BaMgAu (#189), uniaxially strained by -1.5% along [11-20] by r²SCAN => volume 29.8 Å³ per atom
Ag2ZnSnOTe3 (#8) by MACE-MPA-0 (machine-learned potential) => volume 27.2 Å³ per atom
In3Ga3PSb5 (#25), -3.6% (001) biaxial strain by PET-MAD-S 1.6 (machine-learned potential) => volume 24.2 Å³ per atom
Tl2Ni3Se4 (#69) by MACE-MPA-0 (machine-learned potential) => volume 22.9 Å³ per atom
C16H15 (P-1) by r2SCAN+D4 (remark: doubtful: the cell isn't fully relaxed) => volume 8.7 Å³ per atom
cubic potassium chlorostannate, +2% (001) biaxial strain by PET-OMat-S (machine-learned potential) => volume 30.5 Å³ per atom; vs lab value: unstrained K2SnCl6 (Fm-3m): volume 27.45 Å³/atom (diffraction)
ordered Cs0.75Rb0.25SnBi (#8), uniaxially strained by -1.5% along [001] by r²SCAN => volume 43.1 Å³ per atom
RbYSe2 (#166) by r²SCAN => volume 30.7 Å³ per atom
Ti5Mo (#164) by HSE => volume 16.5 Å³ per atom
MnFe3Si4 (#146), -1.6% (0001) biaxial strain by MACE-MPA-0 (machine-learned potential) => volume 10.8 Å³ per atom
W3Pt2 (P63/mmc) by SevenNet-0 (machine-learned potential) => volume 18.3 Å³ per atom
Y4SnPTe2 (#10), P2/m site ordering, fraction of unlike pairs = 46% by GGA-PBEsol => volume 26.9 Å³ per atom
WRu (#74) by GGA-PBEsol => volume 14.8 Å³ per atom
ZnInAsSe (R3m) by GGA-PBEsol => volume 25.5 Å³ per atom
Ag2Cu3Al5 (#8), -1.6% (100) biaxial strain by r²SCAN => volume 14.9 Å³ per atom
Bi2OS2 (#129), pressure: 8 GPa by CHGNet 0.3.0+D3(BJ) (machine-learned potential) => volume 18.7 Å³ per atom
AuSn (Immm) by PET-OMat-S (machine-learned potential) => volume 23.7 Å³ per atom; vs lab value: AuSn (P63/mmc): volume 22.35 Å³/atom (diffraction)
C6H8I4Hg2N2 (#2), pressure: 2 GPa by rVV10 => volume 15.7 Å³ per atom
LiCa2RuO6 (#87), uniaxially strained by -0.8% along [110] by GGA-PBEsol => volume 10.8 Å³ per atom
LuCuSSe (C2/m) by PET-OMat-S+D3(BJ) (machine-learned potential) => volume 20.2 Å³ per atom
GaAl6Sb4As3 (#160), +3% (0001) biaxial strain by GGA-PBEsol => volume 27.6 Å³ per atom
K2CaCl4 (#139) by GGA-PBEsol => volume 31.0 Å³ per atom
Na2VS2F (#12) by HSE => volume 16.5 Å³ per atom
InB3N3P (#38), pressure: 4 GPa by GGA-PBEsol => volume 12.9 Å³ per atom
Ba2SnIn (Cm) by PET-MAD-S 1.6 (machine-learned potential) => volume 45.9 Å³ per atom
hcp argon by SevenNet-l3i5+D3(BJ) (machine-learned potential) => volume 40.9 Å³ per atom
Sc2GeSe4 (P-1) by HSE => volume 24.3 Å³ per atom
Pd2Si (P-62m), -1.5% uniaxial strain along [11-20] by SevenNet-0 (machine-learned potential) => volume 14.6 Å³ per atom; vs lab value: unstrained Pd2Si (P-62m): volume 13.94 Å³/atom (diffraction)
Mn3PtN (P-4m2) by GGA-PBEsol => volume 11.3 Å³ per atom; vs lab value: Mn3PtN (Pm-3m): volume 12.53 Å³/atom (diffraction)
C27H20OSe2 (#2) by HSE06+D3 => volume 10.7 Å³ per atom; vs lab value: volume 11.08 Å³/atom (298 K, diffraction)
Cu2SnTe3 (#44), pressure: 2 GPa by r²SCAN => volume 27.7 Å³ per atom
Sc2AsTe (#194) by GGA-PBEsol => volume 22.0 Å³ per atom